First-principles data

Task: estimate the r²SCAN result for AlGa3N4 in P3m1, #156 (under biaxial strain of +2% in the (0001) plane).
Answer: volume 11.5 Å³/atom

Q: What does PBE+SOC give for Sn7C in Amm2, #38?
A: The density of states within about 0.2 eV of the Fermi level is 0.275 states/eV per atom.

Task: estimate the GFN1-xTB (tight binding) result for In3PAs2 in P3m1, #156 (-1% uniaxial strain parallel to [0001]).
Answer: volume 27.4 Å³/atom

Measurements on Cs3Sb2Cl9 (P321) find a volume of 33.68 Å³/atom (diffraction).
Task: estimate the SevenNet-0+D3(BJ) (machine-learned potential) result for alpha-cesium antimony chloride in P321, #150.
Answer: volume 33.3 Å³/atom

Task: estimate the WC result for SnMn2S4 in Cmmm, #65 (under biaxial strain of -1.2% in the (001) plane).
Answer: largest spin moment on one atom 4.215 μB

Task: estimate the SCAN result for GaSc2Y2N5 in C2/m, #12.
Answer: calculated smallest direct gap 1.640 eV

Q: What does vdW-DF-cx give for PtW3 in Pm-3m, #221 (remark: doubtful: it includes the strain energy of another functional's geometry)?
A: The formation energy is -0.02 eV/atom.

Task: estimate the GGA-PBEsol result for ZnSn2Cd3O6 in P4mm, #99.
Answer: calculated band gap 0.00 eV

Q: What does GGA-PBE give for CuZnO2 in P4/mmm, #123 (lattice fixed to that of ZnCdO2)?
A: The density of states at the Fermi level is 0.456 states/eV per atom, the mean Fermi velocity is 3.976 10⁵ m/s and the largest spin moment on one atom is 0.000 μB.

In experiments on NaCsSe (P4/nmm), the volume is 33.56 Å³/atom (diffraction).
Q: What does MACE-MPA-0 (machine-learned potential) give for NaCsSe in F-43m, #216?
A: The volume is 42.2 Å³/atom.

Q: What does GGA-PBE give for Ti2LaCsTe6 in P-6m2, #187?
A: The density of states within about 0.2 eV of the Fermi level is 0.520 states/eV per atom.

Task: estimate the SCAN result for Al2Ga5SbAs6 in R3m, #160.
Answer: calculated band gap 0.00 eV

Q: What does GGA-PBEsol give for TaNbMoP3 in R3?
A: The bulk modulus is 216 GPa.

Q: What does GGA-PBEsol give for WZrK2O6 in P4/mmm, #123 (under 6 GPa pressure)?
A: The density of states within about 0.2 eV of the Fermi level is 0.101 states/eV per atom.

Task: estimate the GGA-PBEsol result for NiCo2Nb3Si3 in P3m1, #156 (remark: doubtful: it includes the strain energy of another functional's geometry).
Answer: formation energy -0.34 eV/atom

Task: estimate the r²SCAN result for TiMg2SiO6 in R3, #146 (under biaxial strain of +0.8% in the (10-10) plane).
Answer: volume 9.6 Å³/atom

In experiments on Fe (Im-3m), the ordered moment is 2.2 μB (for Fe, polarized neutron diffraction).
Task: estimate the LDA result for bcc iron in Im-3m, #229.
Answer: density of states within about 0.2 eV of the Fermi level 0.949 states/eV per atom, mean Fermi velocity 4.306 10⁵ m/s, spin polarisation near the Fermi level 39.97 % and largest spin moment on one atom 2.035 μB

Q: What does GFN1-xTB (tight binding) give for ReMo2TiS8 in Imm2, #44 (remark: doubtful: it relaxed to a cell whose proportions differ from the given one's by over 8%)?
A: The density of states within about 0.4 eV of the Fermi level is 0.280 states/eV per atom, the shear modulus (Hill average) is 19.74 GPa, the Young's modulus (Hill average) is 52.54 GPa and the Poisson's ratio (Hill average) is 0.331.

Q: What does GLLB-SC give for ZrPbO2Br2 in P4mm, #99?
A: The calculated smallest direct gap is 4.454 eV.

Task: estimate the PET-OMAD-S (machine-learned potential) result for Cd4PbSe5 in Imm2, #44 (under biaxial strain of +0.75% in the (010) plane).
Answer: volume 30.1 Å³/atom

Task: estimate the GGA-PBEsol result for GaInO3 in I4/mcm, #140.
Answer: hole mass (harmonic mean over directions) 1.498 m_e

Q: What does SevenNet-0 (machine-learned potential) give for InSc3YN5 in R3m, #160?
A: The lowest optical phonon at the zone centre (negative if imaginary) is 87.01 cm⁻¹.

Q: What does GGA-PBEsol give for SrLi2 in Fd-3m, #227?
A: The lowest optical phonon at the zone centre (negative if imaginary) is 99.39 cm⁻¹.

Task: estimate the rev-vdW-DF2 result for HfWS2Te2 in P-6m2, #187.
Answer: calculated band gap 0.00 eV

Task: estimate the LDA result for TiSi3C4 in P3m1, #156.
Answer: hole mass (harmonic mean over directions) 0.577 m_e, shear modulus (Hill average) 101.3 GPa, Young's modulus (Hill average) 262.0 GPa, elastic constant C11 425.1 GPa and elastic constant C12 116.0 GPa

Q: What does r²SCAN give for LaC2 in I4/mmm (on the lattice of YC2)?
A: The lowest optical phonon at the zone centre (negative if imaginary) is 370.6 cm⁻¹.

Q: What does rSCAN give for Sn4S7Se in R3m (+3.6% biaxial strain in the (0001) plane)?
A: The calculated smallest direct gap is 1.054 eV.

Task: estimate the GGA-PBEsol result for α-copper(I) tetrachloroaluminate.
Answer: static dielectric constant 4.6

Q: What does PBE+D3(BJ) give for sodium tetrachloroindate in P3m1, #156 (remark: doubtful: the cell is unstable against strain in DFT)?
A: The elastic constant C11 is 7.82 GPa, the elastic constant C12 is 55.99 GPa, the elastic constant C13 is 11.50 GPa, the elastic constant C33 is 25.29 GPa and the elastic constant C44 is 9.81 GPa.

Q: What does GGA-PBE give for Sn2Si3Ge5 in R3m, #160?
A: The formation energy is 0.08 eV/atom.

Task: estimate the SevenNet-0 (machine-learned potential) result for Sn4AuGd2 in P-4m2, #115.
Answer: formation energy -0.59 eV/atom

Q: What does GGA-PBE give for Ni2Pd2Co3 in R3m, #160?
A: The volume is 12.4 Å³/atom.